Simulation summary

1. beryllium difluoride (BeF2) (I-43m): r²SCAN+rVV10 V/N 15.3 Å³ per atom; vs lab value: volume 17.24 Å³/atom (diffraction)
2. Ba3Nb4O12 (P4/mmm): DFT (PBEsol) V/N 13.8 Å³ per atom
3. PbPtF6 (R-3): r²SCAN+rVV10 G 31 GPa, modulus of elasticity 79 GPa
4. Cs2Li3InS4 (I-42d): r2SCAN meta-GGA formation enthalpy -1.41 eV atom⁻¹
5. NaLaO2 (I41/amd): DFT (PBEsol) mass density 4.98 g/cm³
6. diiron trioxide (Fe2O3) (I4_1/amd): r²SCAN+U formation enthalpy -1.60 eV atom⁻¹; vs lab value: Fe2O3 (R-3c): formation enthalpy -824.2 kJ/mol
7. cesium tetrafluoroaurate(III) (CsAuF4) (I4/mcm): r²SCAN+rVV10 V/N 20.4 Å³ per atom
8. HoOsB2 (Pnma): DFT (PBE) (remark: 4f moments left out) net spin moment 0.00 μB/atom
9. KTiSi2O6 (C2/c): r²SCAN+U formation enthalpy -3.02 eV atom⁻¹
10. vacancy-ordered double perovskite Cs2PtCl6 (Fm-3m): r2SCAN meta-GGA net spin moment 0.00 μB/atom
11. LiBeSbO3 (P-1): r2SCAN meta-GGA V/N 13.7 Å³ per atom
12. Ba4Mn2OS5 (C2221): a learned potential, on a structure that the potential relaxed and DFT didn't equilibrium volume V_0 from ML force field relaxation only (no DFT relaxation) 26.16 Å³ per atom, E_f (MLIP energy and geometry, not DFT-relaxed) -2.107 eV atom⁻¹, MLIP energy above competing phases (MLIP-relaxed structure, no DFT relaxation) 75 meV per atom
13. PbMnTeO6 (P312): HSE06 hybrid DFT calculated direct gap E_g^dir 2.96 eV
14. rubidium iodide (RbI) (I4/m): rev-vdW-DF2 mass density 2.85 g/cm³, formation energy with respect to competing phases 110 meV per atom; vs lab value: RbI (cubic, Fm-3m): density 3.55 g/cm³ (298 K)
15. AcFeO3 (Pnma): PBE+U formation enthalpy -2.75 eV atom⁻¹
16. Li3RhO3 (Cm): r2SCAN meta-GGA net spin moment 0.00 μB/atom
17. Mn(OH)3·H2O (P2_1): r²SCAN+U+rVV10 net spin moment 0.40 μB/atom
18. EuH2P2O5 (Amm2): r²SCAN+rVV10 V/N 13.3 Å³ per atom
19. Li3Fe5S8 (I-4): r²SCAN+rVV10 formation enthalpy -0.81 eV atom⁻¹
20. Gd8C8Br3 (Pmm2): r2SCAN meta-GGA (remark: the magnetic order is undecided) net spin moment 0.00 μB/atom
21. LiCrGe2O6 (R3): r2SCAN meta-GGA calculated band-gap energy 2.22 eV
22. copper aluminium ditelluride (CuAlTe2) (I-42d): HSEsol calculated direct gap E_g^dir 2.24 eV, mass density 5.35 g/cm³; vs lab value: band gap 2.06 eV, density 5.5 g/cm³ (chalcopyrite)
23. LuFe2Co3 (P6/mmm): DFT (PBE) net spin moment 1.51 μB/atom
24. KNiBrCl2 (P4/mmm): r²SCAN+U+rVV10 mass density 3.51 g/cm³, formation energy with respect to competing phases 55 meV per atom
25. CaLaMn2Ge2 (P4mm): DFT (PBE) formation enthalpy -0.43 eV atom⁻¹
26. VReTcP (I-4): r2SCAN meta-GGA mass density 11.45 g/cm³, formation energy with respect to competing phases 14 meV per atom, cohesive energy 5.99 eV atom⁻¹, N(E_F) 0.54 per eV per atom
27. SrIF (P4/nmm): r²SCAN+U, at the ground state's structure estimated energy gap from the Eu²⁺ 5d level to the bottom of the conduction band 1.19 eV
28. Rh3Pd2In6 (P4/mmm): DFT (PBE) G 32.2 GPa, modulus of elasticity 89 GPa
29. SmBi3O4Cl4 (Pmm2): vdW-DF3-opt2 formation enthalpy -1.94 eV atom⁻¹
30. LiFePdF6 (R3): r2SCAN meta-GGA (remark: the magnetic order is undecided) net spin moment 0.33 μB/atom
31. LiTiPtGa (F-43m): r2SCAN meta-GGA formation enthalpy -0.87 eV atom⁻¹
32. Lu3GaO6 (Cmc2_1), gap: HSE06, wavelength: 589, thickness: 500: r²SCAN with independent particles and HSE06's gap, at 589 nm sub-direct-gap refractive index n(589 nm) 1.97, double refraction at 589 nm (if that is longer than the direct-gap wavelength) 0.036